Calculated properties

* Fe2PtPd intermetallic (space group P4/mmm), ↑↓↑↓ spin stacking of (110) planes: PW91 magnetic moment per atom 0.00 μB per atom
* Sb2S3 (space group R-3m), biaxially strained by -1.5% in the (0001) plane: rVV10 average volume per atom 24.8 Å^3/atom; vs expt.: unstrained Sb2S3 (Pnma): volume 24.25 Å³/atom (diffraction)